Simulation summary

crystal  symmetry  system  expt.  functional  remark  result
NaCl-type strontium telluride  -  -  -  HSE06  -  elastic stiffness constant C33 79.6 GPa; elastic stiffness constant C44 15.9 GPa; elastic stiffness constant C66 15.9 GPa
Bi3(TeO6)(BO3)  P63  -  -  revPBE+D3  -  formation enthalpy -1.43 eV atom⁻¹
half-Heusler GdPdBi  -  -  band gap = 0.07 eV (polycrystal, thermal activation of resistivity above room temperature)  B3LYP  -  theoretical E_g 0.38 eV
tetragonal calcium tungstate  -  -  -  PBE  -  theoretical direct band gap 4.12 eV
orthorhombic bismuth tantalate  -  -  -  revPBE  -  formation enthalpy -2.07 eV atom⁻¹
zinc-blende aluminum phosphide  -  single point on the r2SCAN geometry  smallest direct gap = 3.62 eV (experimental value from Madelung's handbook)  HSE06 with spin-orbit coupling  -  theoretical direct band gap 4.13 eV
cuprostibite (dicopper antimonide)  -  -  formation enthalpy = -2.75 kcal/mol  SCAN  -  formation enthalpy 0.00 eV atom⁻¹
Cs3Nb2AsSe11  Cc  -  volume = 31.08 Å³/atom (diffraction)  B3LYP  -  atomic volume 37.2 Å^3/atom
c-zirconia  -  -  ZrO2 (monoclinic, P21/c): highest zone-centre phonon = 753 cm⁻¹ (powder, Raman spectroscopy)  HSE06  without LO-TO splitting  highest-frequency Γ mode without LO–TO splitting 580 cm-1
wurtzite ZnO  P63mc  -  longitudinal speed of sound = 6.4 km/s (zincite), transverse speed of sound = 2.86 km/s (298 K), Debye temperature = 419 K (298 K, from elastic constants, sound velocities)  LDA  -  v_L 6.06 km s⁻¹; S-wave velocity V_S 2.68 km s⁻¹; Debye temperature 400 K
AlB2-type titanium diboride  P6/mmm  -  formation enthalpy = -323.8 kJ/mol (298 K)  r2SCAN-L  -  formation enthalpy -1.05 eV atom⁻¹
bismuth thiophosphate (BiPS4)  Ibca  geometry from r2SCAN plus rVV10 nonlocal correlation  -  CAM-B3LYP  -  theoretical direct band gap 4.90 eV
perite (PbBiO2Cl)  -  single point on the r2SCAN geometry  optical gap = 2.45 eV (at an unstated temperature, by diffuse reflectance, on a powder)  r2SCANh  -  theoretical E_g 3.17 eV
NaCl-type strontium selenide  -  -  refractive index = 2.22 (at 589 nm)  RPBE  of the electrons alone, at long wavelengths  optical index n 2.23; Δn 0.000
CaFeSi2O6  C2/c  -  bulk modulus = 118 GPa (single crystal, single-crystal X-ray P-V data to 9.97 GPa)  B3LYP  -  bulk modulus B 97 GPa
alpha-MoO3  Pnma  -  formation enthalpy = -180.3 kcal/mol (orthorhombic MoO3 type, 298 K)  HSE06+D3  D3 may have made this false  formation enthalpy -1.78 eV atom⁻¹
strontium gallate (SrGa2O4)  P21/c  -  volume = 14.42 Å³/atom (diffraction)  r2SCANh  -  atomic volume 14.3 Å^3/atom
CsYTe3O8  R-3  -  -  r2SCAN+D4  -  theoretical E_g 3.83 eV
KBOC (K3B6O10Cl)  R3m  -  volume = 12.99 Å³/atom (296 K, diffraction)  revPBE+D3  -  atomic volume 13.2 Å^3/atom
β-silver molybdate  -  -  a = 9.279 Å (cubic)  HSE06  -  lattice parameter a 9.393 Å
D03 trimanganese silicide  -  -  formation enthalpy = -0.35451 eV/atom  SCAN  -  formation enthalpy -0.21 eV atom⁻¹
fluorite calcium fluoride  -  -  bulk modulus = 88 GPa (cubic, polycrystal, 293 K)  r2SCAN, Reuss's bound at 300 K  -  bulk modulus B 83 GPa
CuV2S4  Fd-3m  -  a = 9.824 Å (spinel)  r2SCAN  -  lattice parameter a 9.857 Å
Heusler Cu2NiSn  -  -  -  PBE+D3  -  magnetization M 0.00 μB/atom